DFT results

Formula  Space group  measured  Theory  Remark  Result
Pd(AsF6)2  P-1  -  r2SCAN+rVV10  -  shear modulus 16 GPa; Young modulus 40 GPa
AgTiF6  P-1  -  HSE  -  calculated min. direct gap 2.98 eV; calculated Eg^SOC 2.93 eV
Ca2Pt2Ge  Fdd2  -  r²SCAN  -  net magnetization 0.00 μ_B/atom
NiTeO3  Pnma  -  HSEsol  -  calculated band-gap energy 3.67 eV
NbCo2Ni  R-3m  -  r²SCAN  the magnetic order is undecided  net magnetization 0.24 μ_B/atom
β-HfB2O5  -  -  HSE  -  calculated band-gap energy 6.27 eV
FeUO4  Pca21  FeUO4 (Pbcn): formation enthalpy -1600 kJ/mol (powder, oxide melt solution calorimetry)  r2SCAN+U  -  formation energy from the elements -2.76 eV atom⁻¹
YCuSeS  P3m1  -  r²SCAN  -  compression modulus 74 GPa